Crystal, Space group, Case, lab value, Method, Remark, Result
titanium chromium carbide TiCrC, P3m1, -, -, PBE, -, cell volume per atom 11.3 Å³/atom
Ga₆AsSb₅, P3m1, -, -, SevenNet-0 (machine-learned potential), -, C44 15.56 GPa; Hill-averaged Poisson ratio 0.322; calculated Vickers hardness (empirical relation) 2.603 GPa; longitudinal sound velocity vl (polycrystalline) 3.531 km s⁻¹; vt (polycrystal) 1.809 km s⁻¹; Debye temperature derived from elastic moduli 196.5 K
TiNbGe4, F222, -, -, PET-MAD-S 1.6 (machine-learned potential), without LO-TO splitting, highest phonon wavenumber at q = 0 (without LO–TO splitting) 285 1/cm
BaNiSnTe4, I-4, "+1.5% biaxial strain in the (001) plane, other dimensions held", -, PBE, -, theoretical energy gap 0.00 eV
HfSnSi₂O₈, P2, -, -, MACE-MPA-0+D3(BJ) (machine-learned potential), without LO-TO splitting, highest phonon wavenumber at q = 0 (without LO–TO splitting) 907 1/cm
Ca2LaGeP, P4mm, -, -, PBEsol, -, theoretical energy gap 0.00 eV
SrSnBi2, I4/mmm, +0.8% uniaxial strain along [110], -, BLYP, doubtful: it relaxed to a cell whose proportions differ from the given one's by over 8%, cell volume per atom 37.7 Å³/atom
h-boron nitride, P6₃/mmc, uniaxial strain ε = +1.5% along [11̄00], unstrained BN (P63/mmc): volume = 9.04 Å³/atom (diffraction), r2SCAN+rVV10, -, cell volume per atom 9.0 Å³/atom
ordered Ba₀.₅Sr₀.₅ZrO₃, Cmmm, -, -, PBE0@PBE, -, theoretical energy gap 5.71 eV
wurtzite gallium antimonide, -, -1% isotropic strain within the (101̄0) plane, -, PET-OMat-S (machine-learned potential), -, cell volume per atom 29.6 Å³/atom
InS (indium monosulfide), Fm3̄m, constrained to the InSe lattice, "unstrained InS (β, orthorhombic, Pnnm): band gap = 2.07 eV (indirect)", LDA, -, theoretical energy gap 0.00 eV
intermetallic LuAg₂In, Fm3̄m, -, -, PBE, -, formation energy -0.31 eV per atom